With DFT (r2SCAN), we obtain for the point defect $\mathrm{Cu_{Zn}}$ in zinc-blende ZnS (with 6.25% copper) a lattice parameter a of 5.375 Å, a mean dopant–neighbour distance over the 4 closest atoms of 2.289 Å and a relative variation of the volume per atom of -0.762 %.
Calculations on Fe$_{2}$ZrSi$_{2}$ (space group I4/mmm) with DFT (PBEsol) yield a lattice parameter a of 3.807 Å, a cell length c of 9.317 Å, a crystal density of 6.371 g/cm³, a nearest-neighbor distance averaged over all atoms of 2.366 Å and a shortest interatomic distance of 2.222 Å.
Calculations on the point defect $\mathrm{Zn_{Cu}}$ in CaCuP (space group P6$_{3}$/mmc) (1 out of 8) with DFT (PBE) yield a lattice parameter a of 4.030 Å, a cell length c of 8.062 Å, a mean dopant–neighbour distance over the 3 closest atoms of 2.361 Å and a relative variation of the volume per atom of 1.131 %.
Calculations on orthorhombic PtGe with DFT (r2SCAN) yield a lattice parameter a of 5.775 Å, a b-axis length of 3.718 Å, a cell length c of 6.117 Å, a crystal density of 13.54 g/cm³, a nearest-neighbor distance averaged over all atoms of 2.484 Å and a shortest interatomic distance of 2.484 Å. In experiments on PtGe (Pnma), a = 5.732, b = 3.701, c = 6.088 Å (diffraction, on the paper's own axes).